First-principles data

| formula | space group | system | functional | remark | result | measured |
|---|---|---|---|---|---|---|
| triclinic C8H12P4 | No. 2 | - | PBEsol+D3(BJ) | - | theoretical Eg^dir 2.091 eV | - |
| trigonal C2 Nb3 P2 Zr1 | No. 156 | - | DFT-HSE06 | - | electronic density of states near the Fermi level (within about 0.2 eV) 0.212 states/eV per atom | - |
| triclinic C16H22Br6F2N2Pb | No. 2 | - | DFT (LDA) | - | electron band mass 2.12 m_0 | - |
| orthorhombic Ag1 Al1 Cu1 Pt1 | No. 47 | - | DFT (LDA) | without LO-TO splitting | highest phonon wavenumber at q = 0 (without LO–TO splitting) 276 cm^-1 | - |
| monoclinic As4 Ga3 In5 P4 | No. 8 | +1.5% (010) biaxial strain, out-of-plane dimension fixed | DFT-PBEsol | - | strain-induced change in total energy 5.148 meV per atom; ⟨σ∥⟩ (tension positive) 2.196 GPa | - |
| monoclinic Ge1 N2 Na2 | No. 12 | - | sX-LDA | - | theoretical band gap Eg 1.00 eV | - |
| Ti6MnSb2 | P-62m | - | DFT-PBEsol | - | electronic density of states near the Fermi level (within about 0.2 eV) 1.154 states/eV per atom | - |
| orthorhombic B2 S4 Sr1 | No. 66 | - | DFT-PBEsol | - | volume 18.9 Å³/atom | B2 S4 Sr1 (R-3): volume 21.93 Å³/atom (diffraction) |
| orthorhombic ordered Ga0.25Al0.75P | No. 25 | - | QSGW | - | theoretical Eg^dir 2.429 eV | - |
| tetragonal Au1 In5 Sc1 | No. 123 | - | WC | doubtful: it includes the strain energy of another functional's geometry | ΔHf -0.22 eV atom⁻¹ | - |
| Ti3Si5Ge | C2 | -0.75% uniaxial strain along [100] | DFT-HSE06 | - | electronic density of states near the Fermi level (within about 0.2 eV) 0.322 states/eV per atom; strain-induced change in total energy 0.823 meV per atom; σ (uniaxial, tension positive) -2.501 GPa | - |
| hexagonal Au1 K2 | No. 191 | - | AM05 | - | elastic stiffness coefficient c13 6.10 GPa; elastic stiffness coefficient c33 29.52 GPa; elastic stiffness coefficient c44 2.74 GPa; νH 0.430 | - |
| cubic Co6 Pd1 Pt1 | No. 225 | - | PBEsol+DMFT | - | largest long-lived d-shell local moment in the paramagnetic state 1.020 Bohr magnetons; largest instantaneous d-shell magnetic moment 1.699 Bohr magnetons; mass enhancement factor 2.678 | - |
| cubic Ba2 Co1 S6 U1 | No. 225 | - | r2SCAN+SOC | - | magnetic moment 0.09 μB per atom | - |
| triclinic C6 Cl8 O4 | No. 2 | - | rVV10 | - | volume 18.2 Å³/atom | - |
| tetragonal Ba1 Br1 La1 O2 | No. 107 | - | revTPSS | - | theoretical Eg^dir 3.626 eV | - |